DFT results

- tetragonal lanthanum dicarbide [I4/mmm, tetragonal]: BEEF-vdW formation enthalpy -0.24 eV per atom; vs observed: formation enthalpy = -17 kcal/mol (298 K)
- hambergite (Be2(BO3)(OH)): PBE0 formation enthalpy -2.46 eV per atom
- mullite-type PbAlO(BO3): rev-vdW-DF2 formation enthalpy -2.46 eV per atom
- triclinic K2Mn(SO4)2·2H2O [P-1, triclinic]: LDA formation enthalpy -1.74 eV per atom; vs observed: K2Mn(SO4)2(H2O)2 (phase not stated): formation enthalpy = -743.7 kcal/mol, or -1.697 eV/atom (298 K)
- hexagonal Zr5Sn3 [P63/mcm, hexagonal]: r2SCAN+rVV10 formation enthalpy -0.67 eV per atom; vs observed: formation enthalpy = -569.6 kJ/mol (direct synthesis calorimetry)
- cubic iron disulfide: PBE formation enthalpy -0.52 eV per atom; vs observed: formation enthalpy = -178.2 kJ/mol (pyrite, 298 K)
- MAX-phase Ti2GeC: revPBE+D3 formation enthalpy -0.91 eV per atom
- Na2ZnGe2S6 [Cc]: PBE (remark: it relaxed far from the starting structure) formation enthalpy -0.72 eV per atom
- B2 ScIr, on the r2SCAN structure: RPA formation enthalpy -1.08 eV per atom; vs observed: formation enthalpy = -180 kJ/mol (give or take 0.031, by direct synthesis calorimetry)
- hexagonal Mo5Ge3 [P63/mcm, hexagonal]: revTPSS formation enthalpy -0.12 eV per atom
- monoclinic LiBO2 (lithium metaborate) [P21/c, monoclinic]: SCAN formation enthalpy -2.58 eV per atom; vs observed: formation enthalpy = -1032.2 kJ/mol (298.15 K)
- orthorhombic ScSI [Pmmn, orthorhombic]: r2SCAN formation enthalpy -1.89 eV per atom
- orthorhombic PrLuSe3 [Cmcm, orthorhombic]: PBE+D3 formation enthalpy -1.90 eV per atom
- hexagonal Hg3AsS4Cl [P63mc, hexagonal]: r2SCAN+rVV10, corrected for spin-orbit coupling formation enthalpy -0.34 eV per atom
- La4FeSb2S10 [Pbcm]: r2SCAN+D4 formation enthalpy -1.68 eV per atom
- orthorhombic ZrI3 (zirconium triiodide) [Pmmn, orthorhombic]: BEEF-vdW, with its ensemble's spread formation enthalpy -0.96 eV per atom; vs observed: ZrI3 (phase not stated): formation enthalpy = -397.48 kJ/mol (298 K)